DFT results

We ran HSE06 on Co₂ClI₅ [Amm2] and found that its calculated smallest direct gap is 1.326 eV.

When Sb₂Ga₃As₅ [Imm2] is calculated with evGW0@r2SCAN (remark: doubtful: differences from other cells or methods may come from unequal k-meshes, smearings or other settings), the calculated energy band gap is 1.1 eV.

When YSc₃Pd₈Cu₄ [Immm] (uniaxially strained by -1.5% along [001]) is calculated with PET-OMat-S (machine-learned potential), the volume per atom is 16 Å3/atom.

When HfCoGa₂ [Cmcm] is calculated with optB88-vdW, the DOS near E_F (about ±0.2 eV) is 0.461 states/eV per atom.

When Y₃Co₄As₄ [Immm] is calculated with PBEsol+DMFT, the max. long-lived d moment (PM state) is 0.293 μB, the maximum short-time (τ = 0) d-shell moment is 1.433 μB and the quasiparticle mass renormalisation is 1.422.

When Hf₄Ru₃Co [Pmmm] is calculated with LDA, the DOS near E_F (about ±0.2 eV) is 0.600 states/eV per atom and the maximum spin magnetic moment on a single atom is 0.000 μB.

When SrMgF4 (P21) is measured, the volume is 13.31 Å³/atom (298 K, diffraction). When SrMgF₄ [Cmcm] is calculated with HSE06, the volume per atom is 14 Å3/atom.

We ran r2SCAN on Ti₅C₂N₃ [Immm] (biaxial ε_∥ = -3%, (001) plane) and found that its unit cell dimension a is 2.929 Å, its length of lattice vector b is 4.140 Å, its c is 15.37 Å, its D_calc is 5.443 g/cm³, its average nearest-neighbor distance is 2.070 Å and its distance from titanium to the closest atom in its first coordination shell is 2.070 Å.

We ran rev-vdW-DF2 on TiNbTe [P4/nmm] and found that its formation enthalpy is -0.5 eV atom⁻¹.

When PdPbI6 [R-3m] (-0.75% biaxial strain in the (0001) plane) is calculated with PBEsol (remark: doubtful: the average over energy may be far from the value at the Fermi level itself, and can even change the other way), the DOS near E_F (about ±0.2 eV) is 0.421 states/eV per atom.

We ran r2SCAN on Sc3InAl2N6 [Amm2] (-2.4% uniaxial strain along [010]) and found that its volume per atom is 11 Å3/atom.

Experiment gives MgTe (P63mc) a band gap of 3.49 eV (β, wurtzite, direct). When wurtzite MgTe [P6₃mc] is calculated with M06, the calculated smallest direct gap is 4.113 eV.

When Ni₃Au₈ [C2/m] is calculated with LDA (remark: doubtful: the average over energy may be far from the value at the Fermi level itself, and can even change the other way), the DOS near E_F (about ±0.4 eV) is 0.980 states/eV per atom.

When C₁₀H₁₂Cl₂CuN₄O₂ [P1̄] is calculated with GAM, the net spin moment is 0.0 μ_B/atom.

When Ca₄Bi₂O [I4/mmm] (biaxial ε_∥ = +4.5%, (100) plane) is calculated with r2SCAN, the harmonic average of the effective mass of holes over crystal directions is 0.210 m0, the elastic strain energy is 31.22 meV per atom and the direction-averaged in-plane stress σ_ip (positive for tension) is 3.971 GPa.

We ran MS-PBEl on Li₃BrI₂ [Imm2] (remark: doubtful) and found that its harmonic average of the effective mass of holes over crystal directions is 1.350 m0.

We ran PBEsol on Cs₄Ca₂Cl₄IBr₃ [Amm2] (ε = +1% along [010], all other strain components zero) and found that its calculated energy band gap is 4.4 eV.

We ran GLLB-SC on MgZn₅Se₂Te₄ [P3m1] and found that its m_e* is 0.14 m0.

When Sr₄Cr₂C [I4₁/amd] is calculated with SevenNet-l3i5 (machine-learned potential) (remark: not the ground state), the volume per atom is 33 Å3/atom.

When CaTe (Fm-3m) at ambient pressure is measured, the volume is 31.93 Å³/atom (diffraction). We ran SevenNet-l3i5 (machine-learned potential) on B2 CaTe (at 1.5 GPa) and found that its volume per atom is 29 Å3/atom.

We ran r2SCAN on TiMnAs [P-62m] (remark: doubtful) and found that its formation enthalpy is -0.7 eV atom⁻¹.

We ran r2SCAN+D3(BJ) on C₅H₅FIN [P2₁/m] (at 3 GPa) and found that its calculated smallest direct gap is 2.124 eV.

We ran PBEsol on Y₂Se₃ [R3̄] and found that its volume per atom is 29 Å3/atom.

We ran WC on Zr₄N₂O₅ [I4cm] (remark: doubtful: it includes the strain energy of another functional's geometry) and found that its formation enthalpy is -3.1 eV atom⁻¹.

When Ta3NbO6 [P-1] (+1.2% uniaxial strain along [100]) is calculated with r2SCAN, the harmonic average of the effective mass of holes over crystal directions is 1.477 m0, the elastic strain energy is 1.394 meV per atom and the tension-positive uniaxial stress is 2.922 GPa.

We ran r2SCAN on NaZnBiSb [I4/mmm] and found that its volume per atom is 28 Å3/atom.

We ran r2SCAN+SOC on SnHg₃S₄ [P4̄3m] (biaxial ε_∥ = -1%, (001) plane) and found that its volume per atom is 27 Å3/atom.

We ran PBEsol on Rb2PbSe2 [Ibam] and found that its formation enthalpy is -0.8 eV atom⁻¹.

When Zr₂VAl₃ [R3̄m] (↑↓↑↓ spin stacking of (101̄1) planes) is calculated with PBEsol, the DOS near E_F (about ±0.4 eV) is 0.906 states/eV per atom, the maximum spin magnetic moment on a single atom is 0.000 μB and the energy difference E − E_FM (reference initialized as FM) is -0.65 meV per V atom.

We ran SevenNet-l3i5 (machine-learned potential) on Al₂BNP₂ [Cm] and found that its volume per atom is 14 Å3/atom.

We ran HSE06 on Ac₂O₃ [P3̄m1] and found that its m_e* is 0.31 m0.

As measured, GeO2 (hexagonal, P3121) has a formation enthalpy of -558.35 kJ/mol (298 K). When fluorite-type GeO₂ is calculated with LDA, the formation enthalpy is -1.4 eV atom⁻¹.